First-principles data

Within PET-OMat-S (machine-learned potential), K4Cd2CS2 [P4/mmm] is found to have a volume of 28.2 Å3/atom.
In the lab, unstrained ZnS (F-43m) shows a volume of 19.78 Å³/atom (diffraction). cubic zinc(II) sulfide (biaxial ε<sub>∥</sub> = +1%, (001) plane) was studied in PBEsol, where its volume equals 19.3 Å3/atom.
Within PBEsol, ScGaAl<sub>2</sub>N<sub>4</sub> [P-42m] is found to have a volume of 11.6 Å3/atom.
Within PBE, BaNi2GeSn [I4mm] (+1% uniaxial strain along [110]) is found to have a volume of 22.3 Å3/atom.
Experiment gives S (Fddd) at ambient pressure a volume of 26.15 Å³/atom (293 K, diffraction). Within PBE+D3, S (sulphur) [P3<sub>1</sub>21] (pressure: 1.5 GPa) is found to have a volume of 22.6 Å3/atom.
Within PET-OMat-S (machine-learned potential), SnGe3 [P-4m2] is found to have a volume of 27.0 Å3/atom.
TaNbC<sub>2</sub> [R-3m] (pressure: 3 GPa) was studied in AM05, where its volume equals 10.9 Å3/atom.
Ag<sub>6</sub>Cr<sub>2</sub>O<sub>8</sub>BrCl [P4mm] was studied in PET-OMat-S (machine-learned potential), where its volume equals 16.8 Å3/atom.
GaB3N2P2 [Imm2] (-0.8% biaxial strain in the (010) plane) was studied in GFN1-xTB (tight binding), where its volume equals 14.0 Å3/atom.
Measurements on unstrained BaFCl (P4/nmm) find a volume of 23.56 Å³/atom (diffraction). Within AM05, BaFCl [P4/nmm] (-1% biaxial strain in the (100) plane) is found to have a volume of 23.2 Å3/atom.
Within r2SCAN, TiAl (titanium monoaluminide) [P3m1] is found to have a volume of 16.6 Å3/atom.
As measured, NbN (P-6m2) has a volume of 10.44 Å³/atom (diffraction). WC-type NbN [P-6m2] was studied in SCAN, where its volume equals 10.8 Å3/atom.
In<sub>3</sub>GaP<sub>4</sub> [I-43m] was studied in PET-MAD-S 1.6 (machine-learned potential), where its volume equals 19.7 Å3/atom.
Within PBE, Mo<sub>4</sub>Ge<sub>3</sub>Sn [R3m] is found to have a volume of 17.9 Å3/atom.
Within SCAN, Sn<sub>7</sub>Si [P3m1] is found to have a volume of 33.1 Å3/atom.
Within PET-MAD-S 1.6 (machine-learned potential), Tl<sub>3</sub>SbS<sub>3</sub> [R3m] is found to have a volume of 29.1 Å3/atom.
CdMnSe<sub>2</sub> [R-3m] (biaxial ε<sub>∥</sub> = -2.4%, (0001) plane) was studied in PBEsol, where its volume equals 20.2 Å3/atom.
Within LDA, Cs2Sn2Cl3Br3 [P-4m2] is found to have a volume of 34.7 Å3/atom.
CaMgHf2P4 [P4/mmm] was studied in LAK, where its volume equals 19.7 Å3/atom.
Ag2Cd [I4/mmm] (-0.75% biaxial strain in the (001) plane) was studied in PBEsol, where its volume equals 17.6 Å3/atom.
Ir<sub>2</sub>Cu [I4/mcm] (biaxial ε<sub>∥</sub> = +2%, (001) plane) was studied in PBEsol, where its volume equals 13.7 Å3/atom.
SiGe [Cm] was studied in AM05, where its volume equals 21.7 Å3/atom.
Sr<sub>2</sub>TiSnO<sub>6</sub> [Pmm2] (pressure: 2.5 GPa) was studied in PBEsol, where its volume equals 12.4 Å3/atom.
In experiments on Sb (Pm-3m), the volume is 31.55 Å³/atom (diffraction). Within LDA, simple cubic elemental antimony is found to have a volume of 28.4 Å3/atom.